Simulation summary

According to r2SCAN+U, NiIn₂SnO₆ (R3) has a single-axis rms displacement u_rms (Ni, 0 K) of 0.039 angstrom, a single-axis rms displacement u_rms (In, 0 K) of 0.032 angstrom, a single-axis rms displacement u_rms (Sn, 0 K) of 0.030 angstrom and a single-axis rms displacement u_rms (O, 0 K) of 0.053 angstrom.
At the r2SCAN + spin-orbit coupling level, conduction-band electrons in Ag₃Cu₃P₂S₈ (P1) shows a S (300 K, doping 1e+18 cm⁻³) of -317 μV K⁻¹, a S (300 K, doping 1e+19 cm⁻³) of -140 μV K⁻¹, a S (300 K, doping 1e+20 cm⁻³) of -44 μV K⁻¹ and a S (300 K, doping 1e+21 cm⁻³) of -47 μV K⁻¹.
At the r2SCAN+rVV10 level, In₂AsP (P-4m2) shows a single-axis rms displacement u_rms (In, 0 K) of 0.041 angstrom, a single-axis rms displacement u_rms (As, 0 K) of 0.042 angstrom and a single-axis rms displacement u_rms (P, 0 K) of 0.050 angstrom.
According to r2SCAN+U and HSE06, rubidium vanadyl phosphate (RbVO(PO₄)) (P2₁2₁2₁) has a C44 of 24.6 GPa, a C55 of 20.7 GPa and a C66 of 21.1 GPa.
At the DFT (r2SCAN) level, yttrium ruthenate pyrochlore shows an average linear thermal expansion coefficient at room temperature of 7.6 10⁻⁶/K, a mean αL (300–1000 K) of 8.9 10⁻⁶/K, a coefficient of thermal expansion at room temperature in the full quasiharmonic approximation of 7.9 10⁻⁶/K, a mode-averaged Grüneisen parameter ⟨γ⟩ at room temperature of 1.71, a thermal pressure coefficient γV at room temperature of 4.6 MPa/K and a volumetric expansion from zero-point vibrations relative to the static lattice of 0.67 % of volume.
At the hybrid DFT (HSE06) level, MnGeO₄ (Cmmm) shows a high-frequency dielectric constant ε∞ of 5.85, a refractive index (RI) of 2.42, a n_max − n_min of 0.366, a normal-incidence reflectivity from ε∞ of 0.172 and an electronic polarizability αe of 8.23 Å³ per formula unit.
According to r2SCAN+rVV10, Ag2CuVTe4 (P-42m) (remark: without LO-TO splitting) has a highest phonon wavenumber at q = 0 (without LO–TO splitting) of 276 cm⁻¹.
At the HSE06 + spin-orbit coupling level, conduction-band electrons in TlPd₃O₄ (Fm-3m) shows a peak relaxation-time-normalized power factor at room temperature of 3.1 ×10¹⁰ W/(m K² s), a peak relaxation-time-normalized power factor at 600 K of 8.4 ×10¹⁰ W/(m K² s) and a peak relaxation-time-normalized power factor at 900 K of 14 ×10¹⁰ W/(m K² s).
According to r2SCAN+rVV10 and r2SCAN, β-bismuth monoiodide (C2/m) has a centre of the most intense infrared absorption band of 66 cm⁻¹, a maximum IR mode intensity of 138 km/mol, a sum of IR intensities of 191 km/mol and a frequency of the highest polar LO mode of 136 cm⁻¹.
According to DFT (r2SCAN), PrCo₂Ge₂ (I4/mmm) has a single-axis rms displacement u_rms (Pr, 298 K) of 0.073 angstrom, a single-axis rms displacement u_rms (Co, 298 K) of 0.074 angstrom and a single-axis rms displacement u_rms (Ge, 298 K) of 0.073 angstrom.
At the DFT (r2SCAN) level, Hf7ZrO16 (P1) shows an index of refraction (polarization at polar angle 1° from z, azimuth 85° from x) of 2.158, an index of refraction (polarization at polar angle 90° from z, azimuth −44° from x) of 2.164 and an index of refraction (polarization at polar angle 89° from z, azimuth −134° from x) of 2.212.
At the r2SCAN+rVV10 level, Na₃LaNd₂Te₆ (C2/m) (remark: 4f levels left out) shows an energy above the hull (EAH) of 0.0 meV atom⁻¹, a mass density of 5.25 g/cm³ and a ΔEf with SOC of -1.588 eV atom⁻¹.
According to HSE06 + spin-orbit coupling, conduction-band electrons in Sr₄HfO₆ (R-3c) has a S (300 K, doping 1e+18 cm⁻³) of -692 μV K⁻¹, a S (300 K, doping 1e+19 cm⁻³) of -494 μV K⁻¹, a S (300 K, doping 1e+20 cm⁻³) of -300 μV K⁻¹ and a S (300 K, doping 1e+21 cm⁻³) of -118 μV K⁻¹.
At the r2SCAN+rVV10 level, Ba₂Se₃S (P1) shows an average phonon frequency of the Ba atoms of 87 cm⁻¹, an average phonon frequency of the Se atoms of 121 cm⁻¹ and an average phonon frequency of the S atoms of 192 cm⁻¹.
At the r2SCAN + spin-orbit coupling level, electrons in BaAu2SnSe3S (P1) (remark: The undoped crystal's own electrons and holes change the coefficient by 10 μV/K or more up to 10¹⁸ per cm³ at 900 K, and the second set's often at heavier doping and lower temperature too. Those values hang on the gap, and on giving electrons and holes the same relaxation time. r2SCAN usually makes a gap too narrow. HSE06 gives these bands a gap of 1.29 eV) shows a S (900 K, doping 1e+18 cm⁻³) of -484 μV K⁻¹, a S (900 K, doping 1e+19 cm⁻³) of -447 μV K⁻¹, a S (900 K, doping 1e+20 cm⁻³) of -263 μV K⁻¹ and a S (900 K, doping 1e+21 cm⁻³) of -108 μV K⁻¹.
At the r2SCAN + spin-orbit coupling level, conduction-band electrons in diindium triselenide (In₂Se₃) (Cc) shows a S (300 K, doping 1e+18 cm⁻³) of -252 μV K⁻¹, a S (300 K, doping 1e+19 cm⁻³) of -94 μV K⁻¹ and a S (300 K, doping 1e+20 cm⁻³) of -27 μV K⁻¹.
According to DFT (r2SCAN), Ti₄C₃O (Cmmm) has a plasma frequency of 4.9 eV, a Fermi velocity vF (rms) of 0.56 ×10⁶ m/s, a density of states at the Fermi level for both spins of 0.30 per eV per atom, a λep of 0.37, a transport e-ph coupling strength (λtr) of 0.45 and a phonon energy at 50% of the integrated transport EPC strength λtr of 42 meV.
At the r2SCAN + spin-orbit coupling level, p-type conduction in lanthanum indate (LaInO₃) (Imma) shows a maximum power factor per unit relaxation time (PF/τ) for Seebeck magnitudes ≥ 100 μV/K at room temperature of 17 ×10¹⁰ W/(m K² s).
At the hybrid DFT (HSE06) level, gallium(I) tetrachloroaluminate (GaAlCl₄) (Pnna) shows a high-frequency dielectric constant ε∞ of 3.15, a refractive index (RI) of 1.78, a n_max − n_min of 0.059, a normal-incidence reflectivity from ε∞ of 0.078 and an electronic polarizability αe of 15.7 Å³ per formula unit.
In experiments on PbAl2O4 (Ama2), the volume is 14.14 Å³/atom (diffraction). According to DFT (r2SCAN), PbAl2O4 (Ama2) has a volume of 14.2 Å^3/atom.
At the r2SCAN + spin-orbit coupling level, p-type conduction in In₃GaN₄ (Cm) (remark: The undoped crystal's own electrons and holes change the coefficient by 10 μV/K or more up to 10¹⁹ per cm³ at 600 K and up to 10²⁰ at 900 K, and the second set's often at heavier doping and lower temperature too. Those values, of which some even have their sign reversed, hang on the gap, and on giving electrons and holes the same relaxation time. r2SCAN usually makes a gap too narrow. HSE06 gives these bands a gap of 1.02 eV) shows a S (900 K, doping 1e+18 cm⁻³) of -154 μV K⁻¹, a S (900 K, doping 1e+19 cm⁻³) of 21 μV K⁻¹, a S (900 K, doping 1e+20 cm⁻³) of 349 μV K⁻¹ and a S (900 K, doping 1e+21 cm⁻³) of 189 μV K⁻¹.
At the r2SCAN + spin-orbit coupling level, electrons in ZnTe (P6422) (remark: The undoped crystal's own electrons and holes change the coefficient by 10 μV/K or more up to 10¹⁸ per cm³ at 900 K, and the second set's often at heavier doping and lower temperature too. Those values hang on the gap, and on giving electrons and holes the same relaxation time. r2SCAN usually makes a gap too narrow. HSE06 gives these bands a gap of 1.28 eV) shows a maximum power factor per unit relaxation time (PF/τ) for Seebeck magnitudes ≥ 100 μV/K at 600 K of 17 ×10¹⁰ W/(m K² s) and a maximum power factor per unit relaxation time (PF/τ) for Seebeck magnitudes ≥ 100 μV/K at 900 K of 41 ×10¹⁰ W/(m K² s).
At the HSE06 + spin-orbit coupling level, conduction-band electrons in Bi₂Cu₂O₂SeS (P4mm) shows a peak relaxation-time-normalized power factor at room temperature of 7.3 ×10¹⁰ W/(m K² s), a peak relaxation-time-normalized power factor at 600 K of 25 ×10¹⁰ W/(m K² s) and a peak relaxation-time-normalized power factor at 900 K of 47 ×10¹⁰ W/(m K² s).
At the DFT (r2SCAN) level, BaMgO₂ (Cmcm) shows a phonon cut-off frequency ν_max of 699 cm⁻¹, an ωLO,max at Γ of 699 cm⁻¹, a first moment of the normalized phonon density of states of 290 cm⁻¹, a θD (from mean phonon frequency) of 557 K, a largest gap in the phonon spectrum of 15 cm⁻¹ and a zero-point vibrational energy of 54.0 meV atom⁻¹.
According to r2SCAN + spin-orbit coupling, BaYAgSe₃ (Cmcm) has an intrinsic thermopower at 900 K with a scattering rate proportional to the density of states of -231 μV K⁻¹.
According to r2SCAN + spin-orbit coupling, conduction-band electrons in ZnInGaSe₃S (P1) has a S (300 K, doping 1e+18 cm⁻³) of -280 μV K⁻¹, a S (300 K, doping 1e+19 cm⁻³) of -111 μV K⁻¹ and a S (300 K, doping 1e+20 cm⁻³) of -30 μV K⁻¹.
At the r2SCAN and r2SCAN+rVV10 level, Sr₃GeO (Imma) shows a high-frequency dielectric constant ε∞ of 12.3, an ionic contribution to the dielectric constant of 15.9, a refractive index (RI) of 3.51, a n_max − n_min of 0.108, a normal-incidence reflectivity from ε∞ of 0.309 and an electronic polarizability αe of 23.9 Å³ per formula unit.
At the r2SCAN + spin-orbit coupling level, conduction-band electrons in Ca₂VO₃(AsO₄) (Cm) (remark: The electrons are so heavy that they may hop rather than move in bands, which the calculation assumes) shows a S (300 K, doping 1e+18 cm⁻³) of -804 μV K⁻¹, a S (300 K, doping 1e+19 cm⁻³) of -606 μV K⁻¹, a S (300 K, doping 1e+20 cm⁻³) of -408 μV K⁻¹ and a S (300 K, doping 1e+21 cm⁻³) of -215 μV K⁻¹.
At the r2SCAN+rVV10 level, BaCu₂SiSe₃S (P1) shows a F_vib including zero-point energy at 50 K of 30 meV atom⁻¹, a F_vib including zero-point energy at 100 K of 24 meV atom⁻¹, a F_vib including zero-point energy at 200 K of 0.0 meV atom⁻¹, a F_vib including zero-point energy at 298 K of -35 meV atom⁻¹, a F_vib including zero-point energy at 600 K of -184 meV atom⁻¹ and a F_vib including zero-point energy at 1000 K of -441 meV atom⁻¹.
At the DFT (r2SCAN) level, Ti₄Ru₅Zn (P4/mmm) shows a plasma frequency of 4.7 eV, a Fermi velocity vF (rms) of 0.53 ×10⁶ m/s, a logarithmic average phonon frequency ω_log of 19 meV, a root-mean-square phonon energy ħω_2 weighted by electron–phonon coupling of 22 meV, a product λ⟨ω²⟩ of electron-phonon coupling strength and mean-square phonon energy of 140 meV² and a phonon energy at which the cumulative electron-phonon coupling λ(ω) reaches half its total of 19 meV.
At the DFT (r2SCAN) level, Er2OS2 (P21/c) shows an average ħω_LO of 44 meV.
According to DFT (r2SCAN), germanium monoselenide (GeSe) (R3m) (remark: signs depend on the cell's orientation) has an e15 of 1.32 C/m2, an e22 of -1.08 C/m2, an e31 of -0.25 C/m2 and an e33 of 1.72 C/m2.